Simulation summary

r2SCAN run on PtNiSi₂ (Pmc2₁), (010) face, slab thickness = 22.9 Å finished: D(E) averaged from about 0.2 eV below to about 0.2 eV above EF = 0.361 states/eV per atom
PET-OMAD-S (machine-learned potential) run on LaPd2Sb2 (P4/nmm), (100) surface, 7.0 Å film finished: surface energy σ = 0.76 J/m^2
LDA run on Ge₂PBr (Pmn2₁), sheet, layer number N = 1 finished: electron affinity (EA) = 4.59 eV
LDA run on TiNbB₂ (Amm2), Ta-for-Ti substitution (Ta_Ti), 1 out of 7 finished: D(E) averaged from about 0.4 eV below to about 0.4 eV above EF = 0.389 states/eV per atom
PBE+D2 run on body-centered cubic K, (111) face, slab thickness = 16.8 Å (remark: doubtful: the k-mesh, or the interpolation on it, may be too coarse) finished: vacuum work function = 2.21 eV; vs experiment: K (Im-3m): work function 2.22 eV (average over surfaces)
PBE+D3(BJ) run on BiSbSeTe₂ (Cm), As-for-Te substitution (As_Te) (site 1 of 4), 1 out of 12 finished: energy of substitution = 0.69 eV
revPBE run on CoB (Pnma), (100) face, slab thickness = 10.2 Å (remark: doubtful) finished: D(E) averaged from about 0.2 eV below to about 0.2 eV above EF = 0.545 states/eV per atom
PBE run on SrZrO₃ (Imma) (remark: doubtful) finished: formation enthalpy = -3.30 eV/atom; vs experiment: SrZrO3 (orthorhombic perovskite, Pnma): formation enthalpy -1768 kJ/mol, or -3.664 eV/atom (powder, 298.15 K, emf third-law analysis combined with binary oxide data)
PBE run on WSiGe (Pmmn), Zr-for-W substitution (Zr_W) (next to 6 Ge and 4 Si), 1 out of 8 finished: energy of substitution = -0.92 eV
MS2 run on Pb, (0001) film, approximately 12 Å thick finished: calculated Eg = 0.00 eV
HSE03 run on MoSe2, sheet finished: valence band maximum below the vacuum level = 5.64 eV
r²SCAN+D3(BJ) run on InBiPCl (R3m), sheet, 3 monolayers (remark: doubtful) finished: vacuum work function = 5.44 eV
LDA run on δ-GaSe (P63mc), sheet, 3 layers finished: electron affinity (EA) = 4.33 eV; vs experiment: GaSe (phase not stated): electron affinity 3.35 eV
PBE run on YLuO₃ (P-3m1), (11-20) face, slab thickness = 3.6 Å finished: valence band maximum below the vacuum level = 4.69 eV
revTPSS run on PdNiGeSi (Pmn2₁) finished: D(E) averaged from about 0.4 eV below to about 0.4 eV above EF = 0.294 states/eV per atom
WC run on MnP-type PtSi, neutral Pt self-interstitial (Ptᵢ), supercell size: 32 atoms finished: D(E) averaged from about 0.4 eV below to about 0.4 eV above EF = 0.241 states/eV per atom